First-principles data

[rev-vdW-DF2] Ni2GaGeO6 (R3): DOS near EF (about ±0.4 eV) = 0.264 states/eV per atom, electron spin polarization in an energy window around EF = 73.78 %, largest atomic spin magnetic moment = 1.192 μ_B
[DFT-PBEsol] Ta4Nb5W (Amm2): V/N = 17.3 Å³ per atom
[DFT-HSE06] (100)-oriented LaPdMnGe2 surface (#119), t_film = 6.4 Å: net magnetization = 0.77 μB per atom
[DFT-r2SCAN] Co7Si (#225): DOS near EF (about ±0.4 eV) = 0.739 states/eV per atom, electron spin polarization in an energy window around EF = -49.59 %, largest atomic spin magnetic moment = 1.866 μ_B
[r2SCAN+D3(BJ)-ATM] In3AlP3As (#8), neutral In-on-P antisite defect (site 1 of 2), vs. pure elements, 32 atoms/cell (remark: doubtful: it includes the strain energy of another functional's geometry): energy of formation = 2.97 eV
[rev-vdW-DF2] YScAu2Ga2, (11-20) film, about 9 Å thick, with Ag for the outermost Au: work function Φ = 4.36 eV
[MS0] SrFe2OSe2 (Pmmn) (remark: not the ground state): largest atomic spin magnetic moment = 3.495 μ_B; vs lab value: ordered moment = 3.5 μB (for Fe, 10 K, neutron powder diffraction)
[GFN1-xTB (tight binding)] Ga3Al2P4Sb (#8): V/N = 23.1 Å³ per atom